Computed values

[DFT-PBEsol] SrCaIrGaO6 (Cm), -1% uniaxial strain along [001]: mean atomic volume = 11.6 Å^3/atom
[DFT-PBEsol] TiFe3PtNi (Amm2) (remark: doubtful): mean atomic volume = 12.2 Å^3/atom
[DFT-PBEsol] K2S3 (Cmc21), +2.4% uniaxial strain along [100]: mean atomic volume = 26.4 Å^3/atom [measured: unstrained K2S3 (Cmc21): volume = 27.08 Å³/atom (diffraction)]
[rMS-RPBEl] alpha-cristobalite silicon dioxide: mean atomic volume = 15.8 Å^3/atom [measured: volume = 14.36 Å³/atom (301 K, diffraction)]
[DFT-PBEsol] CdO4Zn3 (R-3m), (0001)-plane biaxial strain: -1%: mean atomic volume = 10.4 Å^3/atom
[DFT-r2SCAN] CrN3VZr (P3m1), (0001)-plane biaxial strain: +1.5% (remark: doubtful): mean atomic volume = 10.3 Å^3/atom
[PET-OMat-S (machine-learned potential)] NaMoF6 (Fm-3m): mean atomic volume = 19.0 Å^3/atom [measured: volume = 17.19 Å³/atom (diffraction)]
[MACE-MPA-0 (machine-learned potential)] Bi2O6S (Cmce): mean atomic volume = 12.3 Å^3/atom
[HSEsol] NbWRu2Rh2 (Imm2): mean atomic volume = 14.7 Å^3/atom
[DFT-r2SCAN] AuSbSn (F-43m): mean atomic volume = 26.1 Å^3/atom
[DFT-HSE06] LiPd3Sr3 (Cmcm): mean atomic volume = 25.8 Å^3/atom
[r²SCAN+D4] Be4Bi3Cs (P4/mmm): mean atomic volume = 25.0 Å^3/atom
[DFT-PBEsol] ruthenium monosilicide (P63/mmc): mean atomic volume = 14.0 Å^3/atom
[DFT-r2SCAN] YReNi4 (F-43m): mean atomic volume = 13.5 Å^3/atom
[vdW-DF2] NaO4Ti2 (Fd-3m): mean atomic volume = 12.2 Å^3/atom [measured: NaO4Ti2 (Pnma): volume = 10.51 Å³/atom (diffraction)]
[MACE-MPA-0 (machine-learned potential)] Co4NiRu (P-6m2): mean atomic volume = 11.5 Å^3/atom
[DFT-PBEsol] Sn3Bi2Se6 (P-31m): mean atomic volume = 28.6 Å^3/atom
[TM] Hf2RuV (P4/mmm) (remark: not the ground state): mean atomic volume = 17.2 Å^3/atom
[optPBE-vdW] F5In2OW (I4mm): mean atomic volume = 19.2 Å^3/atom
[DFT-r2SCAN] CHf2S MAX phase: mean atomic volume = 14.8 Å^3/atom
[DFT (LDA)] PoSe2 (R-3m), uniaxial strain ε = +3% along [1-100]: mean atomic volume = 27.5 Å^3/atom
[N12] beta-tungsten monoboride (Cmcm), (001)-plane biaxial strain: -1.2%: mean atomic volume = 10.3 Å^3/atom [measured: unstrained WB (I41/amd): volume = 10.27 Å³/atom (diffraction)]
[r²SCAN+D3(BJ)] SSeSn (Ima2): mean atomic volume = 31.2 Å^3/atom
[DFT-PBEsol] GaSc (Pnma): mean atomic volume = 19.3 Å^3/atom [measured: GaSc (Cmcm): volume = 19.98 Å³/atom (diffraction)]